DFT results

Crystal  Symmetry  Method  Theoretical band gap [eV]  lab value
Zr$_2$PtCu  Fm$\bar{3}$m  r²SCAN  0.00  -
CsKPt  P6$_3$/mmc  HSE  2.00  -
Lu$_2$TeO$_6$  P2$_1$2$_1$2  HSE  5.09  -
Ba$_2$HfSe$_4$  Cmce  HSE  1.79  -
Al$_2$(CN$_2$)$_3$  C2/m  HSE  3.94  -
Zn$_2$Mo$_3$O$_8$  P3m1  r²SCAN  1.94  Zn2Mo3O8 (polar hexagonal A2Mo3O8 (kamiokite type), P63mc): band gap 1.75 eV (single crystal, optical transmittance)
Li2MgZnP2  R3m  HSE  2.03  -
Cs$_3$AuPbGe$_3$  Pmn2$_1$  HSE  1.14  -